## CaCo3SnGe (P-6m2, hexagonal), constrained to the CaRh3SnGe lattice
mBEEF results
remark: doubtful
spin polarisation in the vicinity of the Fermi level: -21.42 %

## MgCd2HgSe4 (P3m1, trigonal)
PBEsol results
modulus of rigidity (Hill average): 14.49 GPa
Young's modulus (Voigt–Reuss–Hill average): 39.68 GPa
elastic stiffness constant C11: 71.40 GPa
elastic stiffness constant C12: 43.66 GPa
elastic stiffness constant C13: 36.29 GPa

## antiperovskite La3InO, under 1.5 GPa
MACE-MPA-0 (machine-learned potential) results
average volume per atom: 25.4 Å^3/atom

## K4ZnSb2 (R-3m, rhombohedral)
HSE06 results
calculated energy band gap: 1.45 eV

## K2BeGeTe4 (I-4, tetragonal)
PET-OMat-S (machine-learned potential) results
bulk modulus B: 20 GPa

## Sr3Co2O6 (I4/mmm, tetragonal)
BEEF-vdW results
net magnetic moment μ: 0.47 μB/atom
experimental value: Sr3Co2O6 (R-3c): saturation moment per atom 0.4091 μB (powder, in a saturating field, SQUID magnetometry)

## Ca3CdO4 (Pmmm, orthorhombic), under biaxial strain of -1.5% in the (001) plane, other dimensions fixed
r2SCAN+D3(BJ)-ATM results
remark: without LO-TO splitting
highest phonon wavenumber at q = 0 (without LO–TO splitting): 483 1/cm

## Ti2Se3Te (P-6m2, hexagonal)
rVV10 results
bulk modulus B: 38 GPa

## Sc2ZnO4 (R3m)
MACE-MPA-0 (machine-learned potential) results
remark: without LO-TO splitting
highest phonon wavenumber at q = 0 (without LO–TO splitting): 608 1/cm

## Rh2ZnAl (Fm-3m, cubic), ε_[001] = +1%, uniaxial
HISS results
N(E) within ~0.2 eV of EF: 0.200 states/eV per atom
average electron speed at the Fermi level: 10.90 10⁵ m/s
ΔE vs. the undeformed cell: 0.994 meV per atom
tension-positive uniaxial stress: 2.494 GPa

## LiGePSe (R3m)
HSE06 results
lowest q = 0 optical phonon frequency ν_opt (minus sign if imaginary): 63.62 1/cm

## zircon-type hafnium(IV) silicate
WC results
remark: doubtful: it includes the strain energy of another functional's geometry
E_f: -3.21 eV per atom
experimental value: formation enthalpy -2050.6 kJ/mol (hafnon (zircon structure), 298 K, drop solution calorimetry)

## LiBO2 (I-42d)
r2SCAN results
direction-averaged optical dielectric constant: 2.812
mean long-wavelength refractive index: 1.677
optical birefringence (extraordinary minus ordinary): 0.020

## NaCl-type chromium monocarbide
HSE06 results
N(E) within ~0.2 eV of EF: 0.153 states/eV per atom
spin polarisation in the vicinity of the Fermi level: 62.15 %
highest spin moment of any atom: 2.317 Bohr magnetons

## 1T-PdSe2 (P-3m1), +2% uniaxial strain along [0001]
r2SCAN results
calculated energy band gap: 0.00 eV
experimental value: unstrained PdSe2 (layered pentagonal, Pbca): band gap 0.5 eV (optical transmission and reflection)

## TaRh2In (Fm-3m, cubic)
MACE-MPA-0 (machine-learned potential) results
average volume per atom: 16.5 Å^3/atom

## Na2BaS2 (I4/mmm)
r2SCAN results
remark: doubtful
effective mass of electrons: 0.61 m_e

## AlSeCl7 (P1, triclinic), under 6 GPa
MACE-MPA-0+D3(BJ) (machine-learned potential) results
lowest q = 0 optical phonon frequency ν_opt (minus sign if imaginary): 67.50 1/cm

## Rb2HfBr6 (I4/m, tetragonal)
PBEsol results
static dielectric constant κ: 8.6

## TaAsP (P4/nmm, tetragonal)
r2SCAN results
E_f: -0.47 eV per atom

## cubic cadmium difluoride, ε_[111] = -0.75%, uniaxial
PBEsol+D3 results
average volume per atom: 12.9 Å^3/atom
experimental value: unstrained CdF2 (Fm-3m): volume 13.03 Å³/atom (diffraction)

## Cs3Rb5Se4 (Pm, monoclinic), constrained to the Cs3Rb5Te4 lattice
HISS+SOC results
calculated direct gap Eg,dir: 2.485 eV

## Ag2LaSi2 (P4/mmm)
r2SCAN results
out-of-plane (c-axis) ρλ product: 9.412 10⁻¹⁶ Ω m²

## NaInS2 (P-3m1)
PBEsol results
static dielectric constant κ: 14.0

## Li2CdI4 (P-42m), +1.2% biaxial strain in the (001) plane
LDA results
calculated direct gap Eg,dir: 2.334 eV

## NaLi2AcP2 (P-3m1, trigonal), -4.5% isotropic strain within the (0001) plane
LDA results
average volume per atom: 18.0 Å^3/atom

## Hg2InAlI4 (P1, triclinic), under biaxial strain of +2.25% in the (001) plane, other dimensions fixed
N12-SX results
calculated direct gap Eg,dir: 2.392 eV

## GaAlBP3 (C222_1, orthorhombic)
PBEsol results
orientationally averaged effective hole mass (harmonic average): 0.375 m_e
modulus of rigidity (Hill average): 67.61 GPa
Young's modulus (Voigt–Reuss–Hill average): 166.9 GPa
ν (Hill average): 0.235
empirical Vickers hardness estimate: 10.21 GPa

## Ru2Al (P-3m1, trigonal)
SevenNet-l3i5 (machine-learned potential) results
remark: not the ground state
E_f: -0.33 eV per atom

## Na2Pd3O4 (Immm, orthorhombic), ε_[001] = -2%, uniaxial
optPBE-vdW results
average volume per atom: 12.5 Å^3/atom

## Mg3Zn4Te7 (R3m, rhombohedral)
PBEsol results
orientationally averaged effective hole mass (harmonic average): 0.279 m_e
modulus of rigidity (Hill average): 16.74 GPa
Young's modulus (Voigt–Reuss–Hill average): 44.47 GPa
elastic stiffness constant C11: 69.54 GPa
elastic stiffness constant C12: 30.38 GPa

## VFe4AlPb2 (R-3m, rhombohedral)
PET-OMat-S (machine-learned potential) results
average volume per atom: 14.2 Å^3/atom